Calculated properties

According to DFT-PBEsol, TaMo in Pm-3m has an electron-phonon coupling constant λ of 0.256 and an electron mean free path at room temperature of 16.96 nm.

At the DFT-PBE level, Li8Se3O in Pm-3m shows a mean electronic dielectric constant ε∞ of 4.219, an isotropically averaged refractive index n(λ → ∞) of 2.054 and a Δn (ne − no) of 0.000.

According to DFT (LDA), Ti3CdC in Pm-3m has an incompressibility of 171 GPa.

At the DFT-r2SCAN level, zircon-type LuVO4 in I41/amd shows a volume per atom of 12.8 Å3/atom. Measurements on it find a volume of 12.80 Å³/atom (298 K, diffraction).